Simulation summary

* (110)-oriented Heusler Co$_{2}$FeGe surface (Fm$\bar{3}$m, #225): RPBE O adsorption energy (RPBE) 0.03 eV, N adsorption energy (RPBE) -0.18 eV, ΔE_N* − ΔE_O* (RPBE) -0.215 eV
* Cu2MgSiS4 (Pmn21), (010) surface: the study of adsorption in HSE06 (starting from r²SCAN's structures) adsorption energy E$_{ads}$ of H at the HSE06 level 1.54 eV
* α-niobium dioxide, interstitial Br atom (Br$_{i}$): r2SCAN meta-GGA M$_{tot}$(host cell + one Br atom) − M$_{tot}$(host cell) 1 μB
* MgScCrS4 (Imma): r2SCAN meta-GGA max. atomic moment 2.79 μB, magnetization 0.00 T, energy gain of the FM state over the most stable alternative spin configuration -5 meV per magnetic atom
* heideite (FeTi$_{2}$S$_{4}$): r2SCAN meta-GGA formation energy -1.33 eV/atom
* (102)-oriented Sc$_{2}$Au surface (Pnma, #62): r2SCAN meta-GGA surface formation energy 1.49 J/m²
* (0001)-oriented LaHfSbO$_{6}$ surface (P312, #149): r2SCAN meta-GGA (remark: about 2.1 eV more on a face of like energy) E$_{vac}$ − E$_{CBM}$ (semilocal DFT) 1.27 eV, IE (semilocal DFT) 5.43 eV
* (101)-oriented Ga$_{4}$GeAs$_{2}$Se surface (I$\bar{4}$2m, #121): r²SCAN+rVV10 surface formation energy 0.92 J/m²
* rosiaite-type calcium metaantimonate: HSE06 hybrid DFT theoretical energy gap 4.88 eV [observed: band gap 5.0 eV (powder, optical)]
* Ga$_{3}$AlP$_{4}$ (I$\bar{4}$2m, #121): HSE06 hybrid DFT energy cost of the most favourable interchange of two atoms of different species -0.01 eV
* iron dititanate (C2/c, #15): r2SCAN meta-GGA shear elastic modulus 77 GPa, Young's modulus (Y) 202 GPa
* Nb6PdPt (Pm-3), (221) surface: r2SCAN meta-GGA surface formation energy 2.57 J/m²
* calcium tantalum oxynitride (Pmc2$_{1}$, #26): r2SCAN meta-GGA bulk modulus B$_{0}$ 169 GPa
* Ba$_{3}$Sn$_{2}$P$_{4}$ (P2$_{1}$/c, #14): r2SCAN meta-GGA shear elastic modulus 25 GPa, Young's modulus (Y) 62 GPa
* CdBeSe2 (I-42d): HSE06 hybrid DFT theoretical minimum direct band gap 2.81 eV, theoretical band-gap energy (incl. SOC) 2.69 eV
* Bi$_{8}$In$_{3}$Nb$_{4}$BO$_{28}$ (P2/m, #10), no spin: HSE06 hybrid DFT theoretical energy gap 3.08 eV